At the DFT (r2SCAN) level, triclinic Tm₃Bi₁₃O₂₄ [P1, triclinic] shows a bulk modulus B of 52 GPa.

At the DFT (r2SCAN) level, rhombohedral Hf₈N₈Te₉ [R3̄m, rhombohedral] shows a bulk modulus B of 75 GPa.

At the r²SCAN+rVV10 level, orthorhombic CsCuHfSe₃ [Cmcm, orthorhombic] shows a bulk modulus B of 41 GPa.

According to r²SCAN+rVV10, half-Heusler ZrCoSb [F4̄3m, cubic] has a bulk modulus B of 150 GPa. Experimentally, it has a bulk modulus of 135 GPa.

According to DFT (r2SCAN), monoclinic CaSmAlGeO₆ [Pc, monoclinic] has a bulk modulus B of 202 GPa.

According to DFT (r2SCAN), orthorhombic Pb₂Al₂O₅ [Pbam, orthorhombic] has a bulk modulus B of 17 GPa.

At the r²SCAN+rVV10 level, Na2ZrSnTe4 [P2/c] shows a bulk modulus B of 33 GPa.

At the DFT (r2SCAN) level, rhombohedral Ta₅C₄N [R3m, rhombohedral] shows a bulk modulus B of 337 GPa.

According to DFT (r2SCAN), hexagonal TbNiSiH₂ [P6₃/mmc, hexagonal] has a bulk modulus B of 121 GPa.

According to DFT (r2SCAN), Ra9Pd6O2 [R-3] has a bulk modulus B of 28 GPa.

At the DFT (r2SCAN) level, monoclinic Hf₅TiC₄ [C2/m, monoclinic] shows a bulk modulus B of 177 GPa.

According to DFT (r2SCAN), monoclinic Tl₂Sr₃Mn₄O₁₂ [C2/m, monoclinic] has a bulk modulus B of 72 GPa.

At the r²SCAN+rVV10 level, monoclinic Sc₄Se₃S₃ [P2₁/m, monoclinic] shows a bulk modulus B of 46 GPa.

According to DFT (r2SCAN), tetragonal Ir₄Be₃Zn₂ [I4/mmm, tetragonal] has a bulk modulus B of 209 GPa.

According to DFT (PBEsol), cubic Ti₄Ta₇WRe₃Al [Fm3̄m, cubic] has a bulk modulus B of 206 GPa.

According to r²SCAN+rVV10, rhombohedral Zr₁₅Zn₂AlSb₂ [R3̄m, rhombohedral] has a bulk modulus B of 105 GPa.

At the DFT (r2SCAN) level, hexagonal La₃MnSi₅ [P6̄2c, hexagonal] shows a bulk modulus B of 86 GPa.

According to r²SCAN+rVV10, triclinic Cs₂GaBTe₅ [P1̄, triclinic] has a bulk modulus B of 15 GPa.

According to DFT (r2SCAN), MgB2C2 [Cmce] has a bulk modulus B of 165 GPa.

At the r²SCAN+rVV10 level, monoclinic B₂SO₆ [P2₁/c, monoclinic] shows a bulk modulus B of 37 GPa.

At the DFT (r2SCAN) level, orthorhombic Ti₂Ir₂Au₂Al [Amm2, orthorhombic] shows a bulk modulus B of 188 GPa.

According to r²SCAN+rVV10, Zr3Ru4Bi [Im-3m] has a bulk modulus B of 194 GPa.

According to DFT (r2SCAN), tetragonal Fe₃Pt₄Al [P4/mmm, tetragonal] has a bulk modulus B of 214 GPa.

According to DFT (r2SCAN), orthorhombic Li₅AgO₄ [Fddd, orthorhombic] has a bulk modulus B of 83 GPa.

At the DFT (r2SCAN) level, NbNi6Be [Pm-3m] shows a bulk modulus B of 219 GPa.

According to DFT (r2SCAN), trigonal NaSr₂(SO₄)₂(OH) [P3₁21, trigonal] has a bulk modulus B of 57 GPa.

According to DFT (r2SCAN), hexagonal Ge₆N₇ [P6/m, hexagonal] has a bulk modulus B of 53 GPa.

According to DFT (r2SCAN), orthorhombic Rh₂GeSb [Pmc2₁, orthorhombic] has a bulk modulus B of 153 GPa.

At the r²SCAN+rVV10 level, triclinic NaWS₄ [P1, triclinic] shows a bulk modulus B of 32 GPa.

At the r²SCAN+U level, monoclinic SrCa₃Mn₈O₁₆ [Pm, monoclinic] shows a bulk modulus B of 120 GPa.

At the DFT (PBEsol) level, TiSi2-type titanium digermanide shows a bulk modulus B of 126 GPa.

At the r²SCAN+rVV10 level, Ta2ReP [I-42m] shows a bulk modulus B of 270 GPa.